Computed values

DFT-PBE run on W8Cr2Re5 in P42/mnm, no. 136 finished: largest spin moment on one atom = 1.340 μB
PBEsol+U run on Sb2FeGaO6 in R3, no. 146 finished: largest spin moment on one atom = 4.171 μB
DFT-r2SCAN run on VOCl (vanadium(III) oxide chloride), free-standing 2D crystal, in-plane ε_xx = ε_yy = +1% finished: largest spin moment on one atom = 1.879 μB, energy relative to the unstrained cell = 1.673 meV/atom, mean in-plane stress, positive in tension = 1.523 N/m
PBE+U run on HfVO4 in P-4m2 finished: largest spin moment on one atom = 0.932 μB
DFT-PBE run on CoRu3 in P-6m2, on the lattice of CoCu3 (remark: doubtful) finished: largest spin moment on one atom = 0.001 μB
HSEsol run on Ba2Mn3As2O2 in I4/mmm, no. 139, same cell size and shape as Ba2Zn3As2O2 finished: largest spin moment on one atom = 4.045 μB
DFT-r2SCAN run on Ba2CrTeO6 in R-3m finished: largest spin moment on one atom = 2.870 μB
AM05 run on NaFeO2 in C2/m, +2% biaxial strain in the (001) plane finished: largest spin moment on one atom = 3.636 μB, energy relative to the unstrained cell = 7.451 meV/atom, mean in-plane stress, positive in tension = 5.391 GPa [measured: unstrained NaFeO2 (β, Pna21): ordered moment = 4.2 μB (for Fe, 290 K)]
DFT-r2SCAN run on CaVF5 in C2/c, no. 15 finished: largest spin moment on one atom = 1.860 μB
PBE+U run on VNbO4 in Cmmm, no. 65, opposite spins on successive (001) layers finished: largest spin moment on one atom = 1.674 μB
PBE+U run on LiNiGaF6 in P-31c finished: largest spin moment on one atom = 1.860 μB
DFT-HSE06 run on Ni4TiGeO8 in F-43m, no. 216 (remark: not the ground state) finished: largest spin moment on one atom = 1.694 μB
DFT-PBE run on Lu2Co2In in P4/mbm, no. 127 finished: largest spin moment on one atom = 0.540 μB
DFT-PBEsol run on low-temperature 4H-strontium manganite, (001) biaxial strain, ε = +1.5% (remark: not the ground state) finished: largest spin moment on one atom = 2.662 μB, energy relative to the unstrained cell = 3.969 meV/atom, mean in-plane stress, positive in tension = 3.835 GPa [measured: unstrained SrMnO3 (4-layer polytype, C2221): ordered moment = 2.27 μB (for Mn, neutron powder diffraction)]
DFT-PBE run on Mn2CoNiSb2 in R3m, no. 160, (11-20) biaxial strain, ε = +0.8% finished: largest spin moment on one atom = 3.516 μB, energy relative to the unstrained cell = 1.196 meV/atom, mean in-plane stress, positive in tension = 1.484 GPa
DFT-PBE run on LaNi2Zn in P63/mmc, no. 194 finished: largest spin moment on one atom = 0.000 μB
PBE+U run on TiFe3O6 in R3 finished: largest spin moment on one atom = 4.211 μB
PBE+U run on Na2V2B2O7 in P-31c finished: largest spin moment on one atom = 1.860 μB
PBE+U run on MgGdCu5 in Pnma, no. 62 finished: largest spin moment on one atom = 6.930 μB
rev-vdW-DF2 run on NiBrI in R3m, +4.5% biaxial strain in the (0001) plane finished: largest spin moment on one atom = 1.249 μB, energy relative to the unstrained cell = 27.38 meV/atom, mean in-plane stress, positive in tension = 3.650 GPa
WC run on YBiCr2O6 in R3, +3.6% biaxial strain in the (0001) plane finished: largest spin moment on one atom = 2.860 μB
DFT-r2SCAN run on Cs4Mg3MnF12 in R-3m finished: largest spin moment on one atom = 4.640 μB
DFT (LDA) run on SrYCoO4 in Cmmm, no. 65, Amm2-type order, 67% pairs of dissimilar atoms finished: largest spin moment on one atom = 0.530 μB
DFT-PBE run on TiYAl2O6 in I-42m finished: largest spin moment on one atom = 0.719 μB